[r²SCAN] Pd8In2S (P4/mmm): net magnetization = 0.0 μB/atom
[r²SCAN+rVV10] ordered GeTe0.2Se0.8 (C2/m), spin-unpolarized: volume = 25 A^3/atom
[a Pourbaix diagram (r²SCAN+D3, with tabulated energies of ions and oxides)] BiBO3 (P21/c), pH: 7: aqueous decomposition free energy ΔG_pbx at 1.23 V and pH 7 = 0.05 eV/atom, dissolved plus gaseous atom fraction on an O- and H-free basis (pH = 7, E = 1.23 V) = 50 %, PBR based on oxygen-containing solid products (pH 7, 1.23 V) = 0.7
[r²SCAN] Be5Te3Se2 (C2): net magnetization = 0.0 μB/atom
[G0W0 with spin-orbit coupling] Ag3AuS2 (R-3m): theoretical band gap = 3.0 eV
[r²SCAN] Ag4Al7 (C2/m): K_0 = 100 GPa
[r²SCAN] MnAs2O6 (P-31m), (10-12) facet: ionization potential (IP) = 5.7 eV
[HSE06, as a correction to r²SCAN+rVV10] AgIn3As2Te2 (P-4m2), (0 0 1) facet: E_vac − E_VBM (HSE06) = 5.07 eV, hybrid-functional (HSE06) electron affinity at the most stable facet = 4.50 eV
[PBEsol] La8MgGa7O24 (P-1): net magnetization = 0.0 μB/atom
[r²SCAN+rVV10] WO3 (P4/nmm): enthalpy of formation = -2.3 eV/atom; vs measured: WO3 (monoclinic, P21/c): formation enthalpy -842.7 kJ/mol (298 K)
[DD-r²SCANH with spin-orbit coupling] ZnScGaO4 (R3m): theoretical band gap = 5.2 eV
[r²SCAN+rVV10] BeAl2SiN4 (I-42m), (1 0 2) facet: ionization potential (IP) = 5.4 eV
[r²SCAN] TaV2C2 (R-3m), O in an interstitial position (remark: in a cell of 20 atoms): E_bind (single O interstitial) = 2.87 eV, change in cell volume induced by one extra oxygen atom = 3.9 Å3
[r²SCAN+rVV10] Li6PbBi (P4/mmm): volume = 18 A^3/atom
[r²SCAN] CsAg3Se2 (C2/m): net magnetization = 0.0 μB/atom
[a search for surface states (r²SCAN)] zinc-blende GaAs (F-43m): theoretical intrusion of empty surface bands into the bulk gap = 0.00 eV, theoretical energy by which filled surface states extend into the bandgap = 0.00 eV, theoretical energy range of the band gap covered by surface states = 0.00 eV